Task: estimate the r2SCAN result for a (100)-oriented surface of rammelsbergite (nickel diarsenide) (7.0 Å film).
Answer: calculated VBM–CBM gap 0.00 eV
When bulk NiAs2 (β, rammelsbergite, marcasite type, Pnnm) is measured, the band gap is 0.05 eV (ceramic, thermal gap, approximate, from data at 400-500 K, resistivity vs temperature).

Q: What does LDA give for a (11-20)-oriented copper chromium disulfide surface [R3m, No. 160] (6.9 Å film)?
A: The work function is 4.95 eV.

Task: estimate the PBE result for a (100)-oriented Mg2ZnO3 surface [C2/m, No. 12] (6.4 Å film).
Answer: ionization potential (IP) 5.15 eV

Q: What does PBEsol give for the (100) surface of Hg2MgS2Se [I-4m2] (4.2 Å film)?
A: The mean NN distance is 2.450 Å, the separation of the film's two opposite outermost atomic planes is 3.013 Å and the shortest interatomic distance is 2.383 Å.

Q: What does HSE06 give for an atomically thin sheet of antimony tritelluride [R-3m, No. 166] (1 layer)?
A: The calculated lowest direct bandgap is 1.113 eV.

Task: estimate the revPBE result for BaPbHfZrO6 [Pmmm, No. 47] (remark: doubtful).
Answer: reciprocal of the direction-averaged inverse hole effective mass 1.762 m₀

Task: estimate the PBE result for a (010)-oriented ordered WGe0.5Si1.5 surface [Amm2, No. 38] (9.1 Å film).
Answer: work function 4.52 eV

Task: estimate the r2SCAN result for ordered Mg0.5Cd0.5ZnSiO4 [C2, No. 5] (remark: doubtful: it includes the strain energy of another functional's geometry).
Answer: enthalpy of formation -2.39 eV atom⁻¹

Task: estimate the HSE06@PBE result for a (100)-oriented ordered Ga0.5Al0.5P surface [P-4m2, No. 115] (5.8 Å film).
Answer: ionization potential (IP) 6.03 eV

Task: estimate the PBE result for SbO [Pm-3m, No. 221].
Answer: atomic volume 17.6 Å³/atom

Task: estimate the PBEsol result for a (110)-oriented L10 TiGa surface (3.9 Å film).
Answer: mean NN distance 2.767 Å, separation of the film's two opposite outermost atomic planes 1.974 Å and shortest interatomic distance 2.764 Å

Task: estimate the MACE-MPA-0 (machine-learned potential) result for a (11-20)-oriented A-type yttrium(III) oxide surface (5.5 Å film).
Answer: surface energy σ 1.47 J/m²
In experiments on Y2O3 (cubic, Ia-3), the mean surface energy is 1.66 J/m² (surface enthalpy).

Q: What does SevenNet-l3i5+D3(BJ) (machine-learned potential) give for a neutral O vacancy defect (next to 2 Zr) in ordered PbZr0.5Ti0.5O3 [Cm, No. 8] (30-atom cell, from the pure elements) (remark: doubtful)?
A: The defect formation energy is 5.33 eV.

Q: What does PBEsol give for Pb2SnSe2Te [Imm2] (remark: doubtful: the gap is so narrow that the bands may be crossed or inverted)?
A: The calculated VBM–CBM gap is 0.10 eV.

Q: What does PBEsol give for a (010)-oriented ordered Hf0.5Ti0.5Ge surface [Amm2, No. 38] (7.6 Å film)?
A: The work function is 3.92 eV.

Task: estimate the PET-OMAD-S (machine-learned potential) result for ordered Al0.5In0.25Ga0.25Te [I222, No. 23] (remark: doubtful: the cell and its end members may not have kept one structure).
Answer: E_mix (ref. In3GaTe4 and Al3GaTe4, both I-42m) -41.19 meV/atom

Q: What does r2SCAN+D3(BJ) give for a (110)-oriented Li2AuGa surface [F-43m, No. 216] (6.5 Å film) (remark: doubtful: it includes the strain energy of another functional's geometry)?
A: The surface energy σ is 1.16 J/m².

Task: estimate the B3LYP result for MgZn2O3 [P63mc, No. 186].
Answer: calculated maximum gap around the Fermi energy 3.532 eV and calculated occupied-unoccupied gap 3.532 eV
In experiments on MgZn2O3 (alloy, P63mc), the band gap is 3.99 eV (film, optical transmission).

Q: What does PBEsol give for ordered Si0.5Ge1.5As2O [P1, No. 1]?
A: The reciprocal of the direction-averaged inverse hole effective mass is 0.430 m₀ and the E_mix (ref. Si2As2O and Ge2As2O, both Cmc21) is -2.876 meV/atom.

Task: estimate the HSE06 result for a sheet of Sc2Te3.
Answer: calculated maximum gap around the Fermi energy 1.120 eV and calculated occupied-unoccupied gap 1.120 eV

Task: estimate the PBE result for a (010)-oriented ordered Hf0.5Ti0.5Si surface [Pmc21, No. 26] (5.1 Å film).
Answer: mean NN distance 2.517 Å, separation of the film's two opposite outermost atomic planes 4.274 Å and shortest interatomic distance 2.393 Å

Q: What does LDA give for a (001)-oriented Co4Cu surface [Immm, No. 71] (18.2 Å film)?
A: The density of states within about 0.2 eV of the Fermi energy is 1.022 states/eV per atom, the spin polarisation in the vicinity of the Fermi level is -70.64 % and the max. atomic spin moment m_s is 1.792 μ_B.

Task: estimate the PBE+U result for Zr2RuFeSe2 [R3m, No. 160].
Answer: calculated VBM–CBM gap 0.00 eV

Task: estimate the PET-OMat-S (machine-learned potential) result for Mn3Fe2Pt3Ni4 [Pm] (remark: not the ground state).
Answer: atomic volume 12.0 Å³/atom

Q: What does SevenNet-l3i5+D3(BJ) (machine-learned potential) give for Bi3SbSeTe5 [Cm, No. 8]?
A: The enthalpy of formation is -0.24 eV atom⁻¹.

Q: What does r2SCAN give for Na6ZnSe4 [P63mc, No. 186]?
A: The atomic volume is 24.1 Å³/atom.

Task: estimate the rev-vdW-DF2 result for ordered W0.5Mo0.5SeTe [Cm, No. 8].
Answer: lattice parameter a 28.07 Å, b-axis length 3.417 Å, cell parameter along the c axis 5.900 Å, ρ 8.315 g/cm³, mean NN distance 2.605 Å and β angle of the conventional unit cell 102.1 degrees

Task: estimate the r2SCAN+SOC result for Bi substituting for Sb in Th2SbN2 [I4/mmm] (under -2% of biaxial strain in the (001) plane, 1 in 5).
Answer: density of states within about 0.4 eV of the Fermi energy 0.201 states/eV per atom

Q: What does PBEsol give for Pb substituting for Al in Ga3AlAs3Sb [Amm2] (1 in 4) (remark: doubtful)?
A: The ΔE_sub is 1.46 eV.

Task: estimate the PBEsol result for MnFe [P4/mmm] (remark: doubtful).
Answer: enthalpy of formation 0.00 eV atom⁻¹

Task: estimate the HSE06 result for a neutral Te vacancy defect (site 1 of 3) in ordered Bi2Se1.5Te1.5 [Cm, No. 8] (30-atom cell).
Answer: calculated maximum gap around the Fermi energy 0.464 eV and calculated occupied-unoccupied gap 0.464 eV

Task: estimate the PBE result for a neutral Cd vacancy in spinel CdIn2O4 [Fd-3m] (28-atom cell).
Answer: total spin magnetic moment of the cell 2 μ_B and max. atomic spin moment m_s 0.436 μ_B